Simulation summary

When Mo<sub>2</sub>O<sub>5</sub> (space group Pnna) is calculated with r2SCAN+U, the E<sub>f</sub> is -1.9 eV per atom. We ran DFT-r2SCAN on BeGeO3 (space group Cmcm) and found that its bulk modulus K is 209 GPa. We ran r2SCAN+rVV10 on YMg3AsP2 (space group R3m) and found that its magnetic moment per atom is 0.0 μ_B/atom. When perovskite CaIrO<sub>3</sub> is calculated with DFT-r2SCAN, the bulk modulus K is 194 GPa. In the lab, CaIrO3 (Pnma) shows a bulk modulus of 198 GPa (single crystal, single-crystal compression to 8 GPa). When Ta<sub>3</sub>Mn<sub>2</sub>GaN (space group Fd-3m) (double counting: fixed, bands: r2scan, kelvin: 600) is calculated with r2SCAN+DMFT at 600 K with a fixed double counting, paramagnetic, the energy gap from paramagnetic DMFT is 0.0 eV, the DMFT quasiparticle mass enhancement m*/m<sub>b</sub> is 1.48, the DMFT-calculated electronic heat capacity coefficient per f.u. is 21.2 mJ/(mol K²), the long-time μ<sub>loc</sub> (DMFT) is 0.61 μ_B and the equal-time local moment from DMFT is 2.11 μ_B. We ran DFT-r2SCAN on MgCu<sub>2</sub>Ag (space group P4mm) and found that its magnetic moment per atom is 0.0 μ_B/atom. When Ac2Ge3O9 (space group I23) is calculated with DFT-HSE06, the calculated smallest direct gap is 3.48 eV. When Nb<sub>3</sub>O (space group R-3c) is calculated with DFT-r2SCAN, the magnetic moment per atom is 0.0 μ_B/atom.